Within HSE06 hybrid DFT, RhSbSe3 (Pnma, no. 62) is found to have a calculated least direct gap of 1.31 eV and a calculated band gap with spin-orbit coupling of 0.87 eV.

Within HSE06 hybrid DFT, LaOsO4 (Cmc21) is found to have a largest atomic moment of 1.24 μB, a magnetisation of 0.00 T and a lead of parallel spins over the best other order of -235 meV per magnetic atom.

RbPbI3 (Pnma, no. 62) was studied in r2SCAN meta-GGA, where its electronic permittivity by r2SCAN equals 4.88. In the lab, RbPbI3 (Pnma) shows an electronic permittivity of 4.82 (film, refractive index from interference).

Within r2SCAN+rVV10, SrB2O3(OH)2 (P31m, no. 157) is found to have a volume of 8.1 Å³/atom.

YPtTiTe5 (C2/m, no. 12) was studied in r2SCAN+rVV10, where its formation energy equals -0.92 eV/atom.

Within r2SCAN meta-GGA, ScRuN (Pmma, no. 51) (no spin) is found to have a formation energy of -1.29 eV/atom.

Within r2SCAN meta-GGA, NbWCo2 (P4/nmm, no. 129) is found to have a volume of 14.1 Å³/atom.

Bi2PtO6 (Pna2_1, no. 33) was studied in r2SCAN+rVV10, where its calculated least direct gap equals 0.68 eV.

Within r2SCAN meta-GGA, Ba2CuZrN3 (C2/m, no. 12) is found to have a formation energy of -0.80 eV/atom.

ordered Hg0.5Zn0.5Se (R3m, no. 160) was studied in r2SCAN+rVV10, where its formation energy equals -0.50 eV/atom.

Within HSE06 hybrid DFT, MgAl2TeSe3 (P2/m, no. 10) is found to have a calculated least direct gap of 2.23 eV.

Within r2SCAN meta-GGA, YInW2N6 (Pmc2_1, no. 26) is found to have a volume of 12.3 Å³/atom.